rev-vdW-DF2 gives KSrLaTe₇ (Cmcm, No. 63) a volume of 34.9 Å³ per atom. DFT-r2SCAN predicts that Tm3S4 (C2/m) has a volume of 23.4 Å³ per atom. DFT-r2SCAN predicts that Sr2AgN (Cmcm) has a volume of 24.2 Å³ per atom. r2SCAN+U gives nickelic sulfate (Ni₂(SO₄)₃) (R-3, No. 148) a volume of 12.3 Å³ per atom. r2SCAN+rVV10 predicts that RbTlCdSe₃ (C2, No. 5) has a volume of 32.0 Å³ per atom. DFT-r2SCAN gives TmScO₃ (R-3, No. 148) a volume of 12.6 Å³ per atom. r2SCAN+rVV10 predicts that Ti₄Ge₂N₇ (R-3m, No. 166) has a volume of 10.4 Å³ per atom. DFT-HSE06 gives CuAuInGaTe₄ (I-4, No. 82) a volume of 30.2 Å³ per atom. r2SCAN+D4 gives hafnium(I) chloride (HfCl) (P4/nmm, No. 129) a volume of 21.0 Å³ per atom. DFT-r2SCAN gives BaSnGe (P2₁2₁2₁, No. 19) a volume of 34.0 Å³ per atom. DFT-r2SCAN gives Li3PbBi3ZnCl16 (P-4) a volume of 24.3 Å³ per atom. DFT-PBEsol gives W2ReTc (Fm-3m) a volume of 15.0 Å³ per atom. DFT-r2SCAN gives Sr2MgOsO6 (I4/m) a volume of 12.2 Å³ per atom. DFT-r2SCAN gives BaIr₄Ge₄ (I4/m, No. 87) a volume of 19.1 Å³ per atom. DFT-r2SCAN predicts that AlTi₄N₅ (R-3m, No. 166) has a volume of 9.3 Å³ per atom. In experiments on CaPtGe (Pnma), the volume is 19.59 Å³/atom (diffraction). DFT-r2SCAN predicts that CaPtGe (P2₁3, No. 198) has a volume of 22.4 Å³ per atom. DFT-r2SCAN gives ScIr(BO₃)₂ (R-3, No. 148) a volume of 9.6 Å³ per atom. r2SCAN+rVV10 predicts that dicopper telluride (Cu₂Te) (Fm-3m, No. 225) has a volume of 18.8 Å³ per atom. DFT-r2SCAN gives ScBeB₂ (P-3m1, No. 164) a volume of 10.4 Å³ per atom. r2SCAN+rVV10 gives Ni₂Al₅Te₂ (P-3m1, No. 164) a volume of 19.7 Å³ per atom. DFT-r2SCAN gives Mo₂Tc₂C (R-3m, No. 166) a volume of 13.2 Å³ per atom. DFT-r2SCAN gives HfZr₃N₄ (P3m1, No. 156) a volume of 12.2 Å³ per atom. DFT-r2SCAN predicts that ScAsS (P4/nmm, No. 129) has a volume of 18.2 Å³ per atom. DFT-r2SCAN predicts that BiSc₂Te₂ (R-3m, No. 166) has a volume of 31.1 Å³ per atom. DFT-PBEsol predicts that Ti₅PS₄ (P-6m2, No. 187) has a volume of 14.5 Å³ per atom. In the lab, Fe2TiO5 (C2/c) shows a volume of 10.43 Å³/atom (diffraction). r2SCAN+U predicts that iron(III) titanate (Fe₂TiO₅) (P-1, No. 2) has a volume of 10.5 Å³ per atom. r2SCAN+U gives AlIr₅V₆O₂₄ (C2/m, No. 12) a volume of 12.1 Å³ per atom. r2SCAN+rVV10 gives GeW₂S₆ (P-3m1, No. 164) a volume of 18.6 Å³ per atom. DFT-r2SCAN predicts that MgHfCo₄ (F-43m, No. 216) has a volume of 13.3 Å³ per atom. DFT-r2SCAN predicts that Ti₂V₃C₅ (R-3m, No. 166) has a volume of 9.4 Å³ per atom. DFT-PBEsol gives CaNbPd₆ (Fm-3m, No. 225) a volume of 15.5 Å³ per atom. r2SCAN+U predicts that K₅Cu₃O₄ (P-1, No. 2) has a volume of 21.2 Å³ per atom.